Formula; Space group; System; Method; Remark; Result; expt.
Sn₂ZrTiO₆; Pmm2; -; PBE; -; theoretical direct band gap 1.534 eV; -
stannite-type Cu₂CoSiS₄; -; -; PET-OMat-S (machine-learned potential); not the ground state; cell volume per atom 17.8 Å^3/atom; volume = 17.87 Å³/atom (diffraction)
cubic cadmium sulfide; F-43m; -; PET-OMAD-S (machine-learned potential); -; "VRH shear modulus G 16.51 GPa; Young's modulus (Voigt–Reuss–Hill average) 45.37 GPa; elastic stiffness c11 72.12 GPa; elastic stiffness c12 53.97 GPa; elastic stiffness c44 24.63 GPa"; CdS (P63mc): shear modulus = 15 GPa, Young's modulus = 45 GPa
ordered LiBr₀.₇₅Cl₀.₂₅; Pm-3m; +3.38% shear strain between [001] and [110]; r2SCAN; -; theoretical band gap E_g 6.01 eV; -